We ran r2SCAN meta-GGA on the Ir₅Ti₆V (0 1 0) surface (Cmmm) and found that its surface energy is 2.2 J/m2.

We ran rev-vdW-DF2 on CH2ClF (P21) and found that its volume is 13 Å³/atom. As measured, it has a volume of 13.39 Å³/atom (30 K, diffraction).

When Ca₄O₆Pd (R3̄c) is calculated with derived from AMSET without the carriers' screening of phonons (r²SCAN's bands fitted to HSE06's, with spin-orbit coupling), and from the phonons' Boltzmann equation (r²SCAN), the peak figure of merit with holes at 900 K for the lattice scaled from 300 K is 0.085.

When Ni₅O₆ (C2/m) (gap: own, wavelength: 365, period: 100, width: 30, height: 150) is calculated with r²SCAN, with independent particles, the film's refractive index n at 365 nm is 2.29 and the film's extinction coefficient k at 365 nm is 1.69.

When the (110) surface of GdPdSi3 (P2/m) is calculated with r²SCAN+rVV10, the work function is 4.1 eV.

We ran r2SCAN meta-GGA on BaBiLa (I4/mmm) and found that its width of the hyperbolic range of photon energy is 0.02 eV, its chroma C* is 3, its lightness L* is 67, its redness a* is -2, its yellowness b* is -2 and its least plasma energy over polarisations is 0.98 eV.

When SbSc₂Se (Pmmn) is calculated with r²SCAN, for the best-conducting or the mean polarisation (remark: above a zero of ε1 at 0.95 eV that is too damped to count), the energy of the lowest plasmon for the best-conducting or the mean polarisation is 17.20 eV.

We ran Meep, on r²SCAN with the gap of HSE06 on GaO₆Y₃ (Cmc2₁) and found that its efficiency of a flat lens's zone at 365 nm is 51 %.

When As₂Ca₂Cd (Cmc2₁) is calculated with HSE06+D3, the net magnetic moment is 0.0 μB/atom.

When the (12-35) surface of Ba2Zr7O16 (R-3) is calculated with r2SCAN meta-GGA, the surface energy is 1.1 J/m2.

When L21 AlNi₂Zr is calculated with r2SCAN meta-GGA, the net magnetic moment is 0.0 μB/atom.

We ran HSE06, with r²SCAN's spin-orbit correction and a shift set by hand on AlCuHg₂S₄ (I4̄) (wavelength: 940, thickness: 600, diameter: 5, bias: 1.2, gap: HSE06, bands: hse06, shift: -0.11) (remark: with an input set by hand) and found that its calculated band gap in the photodiode is 1.24 eV.

We ran HSE06 hybrid DFT on GeO₇V₂ (Pa3̄) and found that its net magnetic moment is 0.0 μB/atom.

When Fe₁₁Si₅ (Pm3̄m) is calculated with r²SCAN+DMFT at 600 K with a fixed double counting, the resistivity's change with a tenth of the assumed scattering rate is 5 %, the paramagnet's power factor at 600 K by DMFT is 2.3 μW/(cm K²) and the electrons' thermal conductivity at 600 K by DMFT is 6.43 W/(m K).

We ran r²SCAN with the gap of HSE06, with independent particles on C₆F₁₂Te₂ (P2₁/c) and found that its film's extinction coefficient k at 193 nm is 0.21 and its film's refractive index n at 193 nm is 2.41.

We ran r²SCAN, static, by perturbation theory on AlBa₂C₄LiN₈ (P2₁2₁2₁) and found that its largest static d for like polarisations is 0.03 pm/V and its powder-averaged static d is 0.02 pm/V.